Calculated properties

Crystal  Symmetry  System  Theory  Remark  Calculated band gap Eg [eV]  lab value
monoclinic AlB2N3  C2/m, #12  at 1 gigapascals  HSE06@PBE  -  4.36  -
beta-oxygen  R-3m, #166  -  N12  -  1.85  -
monoclinic HgZnSSe  Cm, #8  -  DFT-r2SCAN  -  0.60  -
cubic zinc hexafluorotitanate (ZnTiF6)  Fm-3m, #225  at 16 gigapascals  evGW0@r²SCAN  -  10.08  -
Ge2Te3  P1  -  DFT-HSE06  -  0.48  -
RbNaLiNiO2  I-4m2  -  DFT-r2SCAN  doubtful: the run may have ended in a false, metastable or unconverged electronic or spin state  0.00  -
monoclinic Pb4Te2SSe  Cm, #8  -  sX-LDA  -  1.04  -
HfZr2Ru4Ge2Si2  Immm  on the lattice of HfZr2Ni4Ge2Si2  HSEsol  -  0.00  -
monoclinic Cs2CaZn2S4  C2/m, #12  uniaxial strain ε = +1% along [010]  DFT-HSE06  -  3.60  -
Zr2Pt2Se7Te  P3m1  +1.2% shear strain between [1-100] and [11-20]  HSE06+D3(BJ)  -  0.00  -
orthorhombic PbGe2Si5  Pmm2, #25  uniaxial strain ε = +1.2% along [001]  DFT-PBEsol  -  0.00  -
tetragonal HgZnSe2  P-4m2, #115  Pm ordering, 67% unlike pairs  DFT-r2SCAN  -  0.35  -
Al2BNP2  Cm  on the lattice of Ga2BNP2  DFT-HSE06  -  1.19  -
orthorhombic AgCNS  -  uniaxial strain ε = +2% along [001]  DD-RSH-CAM  -  4.78  AgCNS (C2/c): band gap 3.4 eV (powder, nanostructure, diffuse reflectance)
trigonal Ba2NiCu3Si2  P3m1, #156  -  SG4  -  0.00  -
orthorhombic RbH2I  Pmmn, #59  -  HSE06+D3(BJ)  -  5.47  -
monoclinic In2Al6AsPSb6  Cm, #8  -  DFT-HSE06  -  0.80  -
trigonal GeGaSbSe  P3m1, #156  -  revPBE0  -  1.24  -
TiPd2  I4/mmm  -3% uniaxial strain along [100]  WC  -  0.00  -
hexagonal zirconium(IV) sulfide (ZrS2)  P63/mmc, #194  -  MS-PBEl  -  0.26  ZrS2 (P-3m1): band gap 1.82 eV
trigonal Hf3S5Te  P3m1, #156  +3.6% biaxial strain parallel to (0001), zero out-of-plane strain  BEEF-vdW  -  0.00  -
VAu  P21/m  -  TM  -  0.00  -
monoclinic barium metaphosphate (BaP2O6)  C2/c, #15  keeping the BaAs2O6 lattice  DFT-HSE06  -  6.31  -
triclinic Cu2ZnGeS3Te  P1, #1  at 4 gigapascals  DFT-HSE06  -  1.15  -
monoclinic SrCaLa2Ag2Se6  Pm, #6  keeping the SrCaLa2Ag2Te6 lattice  r²SCAN0  -  3.02  -
monoclinic Ga3Al5PAs7  Pm, #6  uniaxial strain ε = -1.6% along [001]  HSEsol  -  1.74  -
tetragonal CsKH2Cl4  I422, #97  -  DFT-HSE06  -  6.55  -
tetragonal LuScSi  I4/mmm, #139  -  DFT (LDA)  -  0.00  -
rhombohedral Y2ScAlO6  R-3, #148  uniaxial strain ε = -1.6% along [0001]  DFT-PBEsol  -  4.21  -
monoclinic sulfuric anhydride (SO3)  P21/c, #14  +2.25% shear deformation between [001] and [010]  HSE06+D3(BJ)  -  7.50  -
triclinic V2Pt2S6TeSe  P1, #1  -  HSE06+D3(BJ)  doubtful  0.30  -
monoclinic HfTiS3Se  Cm, #8  +1.8% shear deformation between [001] and [010]  HSE06+D3  -  0.88  -